Calculated properties

| compound | space group | system | theory | calculated band gap [eV] | experiment |
|---|---|---|---|---|---|
| NbW2S3Te3 | Cm, no. 8 | (100) biaxial strain, ε = +2.4% | DFT (r2SCAN) | 0.00 | - |
| NaHSe (sodium hydrogen selenide) | P4/nmm, no. 129 | - | HSE06+D3(BJ) | 3.34 | - |
| HfPo | P63/mmc, no. 194 | - | hybrid DFT (HSE06) | 0.00 | - |
| Ru2Co2Ag | I4mm, no. 107 | - | MGGAC | 0.00 | - |
| CdSn4Se5 | I4/m, no. 87 | - | hybrid DFT (HSE06) | 0.23 | - |
| Na2PbI4 | Imma, no. 74 | ordered, space group Imma, 46% unlike pairs | hybrid DFT (HSE06) | 3.15 | - |
| Ge6H22N2O6P2 | P21/c, no. 14 | - | rVV10 | 3.42 | - |
| TaRuCoGa | F-43m, no. 216 | - | HSE03 | 0.00 | - |
| Ca2Pd3Ga | R-3m | - | r2SCAN+rVV10 | 0.00 | - |
| Cs2LiYI6 | Fm-3m | - | MS-PBEl | 3.54 | - |
| Li2BeSiTe4 | P1, no. 1 | (001) biaxial strain, ε = +3% | sX-LDA | 0.90 | - |
| WMo2S2Se2Te2 | P3m1, no. 156 | ordered, space group P3m1, 4% unlike pairs | hybrid DFT (HSE06) | 0.00 | - |
| C8H14O4 | P1, no. 1 | +1% (010) biaxial strain, out-of-plane dimension fixed | rVV10 | 4.97 | - |
| Ti4Ag3Au5 | I4mm, no. 107 | ordered, space group I4mm, 40% unlike pairs | DFT (r2SCAN) | 0.00 | - |
| ScNb4 | C2/m, no. 12 | - | DFT-PBEsol | 0.00 | - |
| Pd8Al | I4/mmm, no. 139 | external pressure of 6 GPa | hybrid DFT (HSE06) | 0.00 | - |
| CsSrCO3F | P-6m2, no. 187 | - | hybrid DFT (HSE06) | 6.00 | - |
| Ti2Si2O7 | C2/m, no. 12 | [010] axis strained uniaxially by +0.75% | DFT-PBEsol | 0.00 | - |
| Mn5FePt2Ni8 | P-1, no. 2 | -3% (001) biaxial strain, out-of-plane dimension fixed | HSEsol | 0.00 | - |
| C3H9ClSi | P21/m, no. 11 | external pressure of 0.5 GPa | DD-RSH-CAM | 9.77 | - |
| Sn2BiNbO6 | R3, no. 146 | [11-20] axis strained uniaxially by +4.5% | evGW@r2SCAN | 3.51 | - |
| Cs5CuAs2 | R-3m | - | hybrid DFT (HSE06) | 1.39 | - |
| C6H4ClNO2 | P-1, no. 2 | external pressure of 1.5 GPa | M08-HX | 6.82 | - |
| Hf5Hg4Al | P4/mmm, no. 123 | - | HSE12s+SOC | 0.00 | - |
| ε-Bi2O3 | Pccn | +1% uniaxial strain along [100] | DFT-PBEsol | 2.28 | Bi2O3 (phase not stated): band gap = 2.8 eV (n-type) |
| UWN4 | P4/mmm, no. 123 | +1.5% (001) biaxial strain, out-of-plane dimension fixed | DFT (r2SCAN) | 0.00 | - |
| SrAl6 | P4/mmm | on the lattice of SrGa6 | hybrid DFT (HSE06) | 0.00 | - |
| TiVF6 | I4/mmm, no. 139 | in the unit cell of ZrVF6 | r2SCANh | 1.37 | - |
| TaNiGe | P-62m, no. 189 | - | DFT (LDA) | 0.00 | - |
| Nb2Os3Sn2 | R3m, no. 160 | - | hybrid DFT (HSE06) | 0.71 | - |
| MnBr2 (manganese(II) bromide) | C2/m, no. 12 | - | TPSSh | 3.38 | MnBr2 (P-3m1): band gap = 4.4 eV (film, 1 layer, 1.7 K, scanning tunnelling spectroscopy) |
| KRhSe2 | R-3m, no. 166 | - | PBE0 | 2.29 | - |